Computed values

Q: What does r2SCAN+rVV10 give for ZnTi6N4 (space group #63)?
A: The mean atomic volume is 11.2 Å³ per atom.

When K2ZnTe2 (Ibam) is measured, the band gap is 3.0 eV (powder, optical).
Q: What does HSE06 give for K2ZnTe2 (space group #72)?
A: The theoretical E_g^dir is 3.09 eV and the theoretical band gap with SOC is 2.63 eV.

Task: estimate the r²SCAN result for the (100) face of Ga7Al24SbN32 (space group #8).
Answer: surface energy 1.82 J/m2

Task: estimate the GGA-PBEsol result for Fe3Sn (space group #194).
Answer: K_0 145 GPa

Task: estimate the r²SCAN result for the (0001) surface of D019 MoRh3 (space group P63/mmc) (remark: on (0001), O next to Mo, H to Rh).
Answer: r2SCAN final-state (FS) energy of H2O split into neighbouring adsorbates -1.42 eV

Task: estimate the r²SCAN result for ordered ScTe0.5Se0.5 (space group #160).
Answer: shear modulus 47 GPa and tensile modulus 117 GPa

Task: estimate the r²SCAN result for orthorhombic SrTcO3.
Answer: formation energy from the elements -2.43 eV/atom

Task: estimate the HSE06 result for Rb2MoO4 (rubidium molybdate) (space group #12).
Answer: theoretical E_g^dir 6.10 eV

Q: What does r2SCAN+rVV10 give for the (110) surface of Ag2In2Se3S (space group C2) (remark: perhaps lowered by a distortion)?
A: The surface energy is 0.48 J/m2.

Q: What does r2SCAN+rVV10 give for BiSb3Te3S3 (space group #8)?
A: The mean atomic volume is 29.8 Å³ per atom.

Q: What does r²SCAN give for In3GeO6 (space group #36)?
A: The mean atomic volume is 12.9 Å³ per atom.

Task: estimate the r²SCAN result for the (1-20) face of BaPdHf7O16 (space group #1) (remark: may be polar).
Answer: surface energy 0.96 J/m2

Task: estimate the r²SCAN result for Y3Rh2Au3 (space group #189).
Answer: ρ_calc 10.68 g/cm3, formation energy with respect to competing phases -2 meV/atom, energy of cohesion 5.07 eV/atom and DOS at E_F 0.45 per eV per atom

Task: estimate the r2SCAN+rVV10 result for SrAg8Al4 (space group I4/mmm).
Answer: shear modulus 33 GPa and tensile modulus 90 GPa

Q: What does r2SCANh give for CdZnTe2 (space group I-42d)?
A: The mean atomic volume is 31.6 Å³ per atom.

Task: estimate the r²SCAN result for the (001) surface of Sc2Nb3Si3 (space group Cmcm).
Answer: surface energy 2.00 J/m2

Q: What does r²SCAN give for the (100) face of LaPr3 (space group #139)?
A: The vacuum work function is 2.68 eV.

Q: What does BEEF-vdW, on RPBE's structures give for the (001) face of LaMn2Si2 (space group #139)?
A: The O adsorption energy (BEEF-vdW) is -2.02 eV, the N adsorption energy (BEEF-vdW) is -1.53 eV and the E_ads(N) − E_ads(O) (BEEF-vdW) is 0.49 eV.

Task: estimate the the study of adsorption in BEEF-vdW (on RPBE's structures) result for the (10-10) surface of TiCrAs2 (space group P-3m1).
Answer: BEEF-vdW error estimate for E_ads(H) 0.16 eV, BEEF-vdW error estimate for E_ads(O) 0.32 eV and BEEF-vdW ensemble uncertainty in the adsorption energy difference between H and O 0.21 eV

Q: What does RPBE give for the (110) face of TiTcGa (space group #107)?
A: The H adsorption energy (RPBE) is -0.72 eV, the S adsorption energy (RPBE) is -2.20 eV and the RPBE adsorption energy difference E_ads(H) − E_ads(S) is 1.48 eV.

Q: What does HSE06 give for Mg2CrN3 (space group #36)?
A: The theoretical E_g^dir is 1.76 eV.

Task: estimate the r2SCAN+rVV10 result for LaNi (space group #63).
Answer: K_0 58 GPa

Task: estimate the an optimally tuned hybrid (PBE-based, with a spin-orbit correction) result for Rb2CdSnTe4 (space group #121).
Answer: theoretical optimally tuned hybrid-functional separation between the lowest direct gap and the fundamental gap 0.53 eV

Q: What does r²SCAN give for Ge32AsSe31 (space group #221)?
A: The mean atomic volume is 22.0 Å³ per atom.